orthorhombic CaZn2Cu3 (Cmmm), uniaxial strain ∥ [100]: +3% | r2SCAN | lattice parameter a: 5.381 Å | b-axis lattice constant: 8.773 Å | c-axis length: 4.043 Å | crystal density: 6.290 g/cm³ | mean nearest-neighbour distance: 2.579 Å | minimum distance from Ca to its nearest neighbors: 2.968 Å
beta-Pb3P2O8 (R-3m), +3% biaxial strain in the (11-20) plane, other dimensions held | HSE06@PBE | calculated smallest direct gap: 4.572 eV
tetragonal LiAgF2 (I-42d) | PBEsol | structural energy difference relative to the Cm form: 18.63 meV/atom
rhombohedral ordered ScIn0.5Al0.5O3 (R3), (0001) in-plane biaxial strain of -1% | SevenNet-0 (machine-learned potential) | strain energy: 2.525 meV/atom | mean in-plane stress σ_∥ (positive = tensile): -3.586 GPa
monoclinic Mg4Zn3O7 (Cm) | MACE-MPA-0 (machine-learned potential) | ΔH_f: -2.2 eV per atom
cubic ordered InAs0.75P0.25 (P-43m), (001) in-plane biaxial strain of +1.6% | GFN1-xTB (tight binding) | volume: 28 Å3/atom
tetragonal KBiHf2O6 (P4/mmm) | r2SCAN | lattice parameter a: 4.085 Å | c-axis length: 8.183 Å | crystal density: 8.525 g/cm³ | mean nearest-neighbour distance: 2.201 Å
Ni9HgTl2 (I4mm) | PBE | magnetic moment per atom: 0.2 μB per atom
cubic ZnPtAgGa (F-43m) | PBEsol | crystal density: 12.04 g/cm³ | mean nearest-neighbour distance: 2.697 Å | lattice parameter a: 6.228 Å | average distance from the Zn site to its 8 nearest neighbors: 2.697 Å
3R-molybdenum(IV) sulfide (R3m), uniaxial strain ∥ [11-20]: +3.6% | HSE06@PBE | calculated smallest direct gap: 2.074 eV
Ge2SbGaTe5 (P3m1) | LDA | electronic DOS in a window of about ±0.2 eV centered on the Fermi energy: 0.293 states/eV per atom
BaCaSn2O6 (P4/mmm) | rigid-ion Morse (force field) | stiffness matrix element C44: 82.63 GPa
rhombohedral ordered KCl0.8I0.2 (R-3m), at 2 gigapascals | PBEsol | calculated smallest direct gap: 3.708 eV
trigonal Cs2PtC2 (P-3m1), uniaxial strain ∥ [0001]: +4.5% | PET-OMat-S (machine-learned potential) | strain energy: 44.33 meV/atom | uniaxial stress (tension positive): 9.700 GPa
rhombohedral ordered GaAs0.5Sb0.5 (R3m) | LDA | volume: 25 Å3/atom
3C-aluminium nitride | PBEsol | ν_VRH: 0.252 | empirical Vickers hardness estimate: 17.94 GPa | polycrystalline longitudinal sound velocity: 10.52 km/s | polycrystalline transverse sound velocity: 6.051 km/s | Debye temperature derived from elastic moduli: 914.0 K [measured: AlN (P63mc): Poisson's ratio = 0.25 (ceramic, hot-pressed), longitudinal speed of sound = 10.4 km/s, transverse speed of sound = 6.4 km/s (from the single-crystal elastic constants); AlN (hexagonal, P63mc): Debye temperature = 903 K (from elastic constants, from single-crystal elastic constants); AlN (wurtzite, P63mc): Vickers hardness = 1230 kgf/mm²]
monoclinic ordered Ge0.5Si0.5O2 (P2_1) | r2SCAN | volume: 15 Å3/atom
monoclinic PbZn5S3Se3 (Cm) | r2SCAN | volume: 23 Å3/atom
ordered Bi2Se1.5Te1.5, nanosheet | revTPSS (remark: doubtful: it includes the strain energy of another functional's geometry) | ΔH_f: -0.3 eV per atom
Na2H2OSe (Pm), on the lattice of Na2H2OS | HSE06@PBE | calculated smallest direct gap: 3.982 eV
InI (indium monoiodide), nanosheet, ΔL/L_0 = +1% along the in-plane direction orthogonal to a shortest lattice vector, other dimensions clamped | HSE06 | calculated bandgap energy: 2.8 eV
YFe10Si2 (Immm) | PBE | ΔH_f: -0.2 eV per atom
orthorhombic YSc2CrO6 (Cmc2_1) | PBE+U | magnetic moment per atom: 0.3 μB per atom
HgZnCl4, sheet | revPBE | conduction band minimum below the vacuum level: 4.9 eV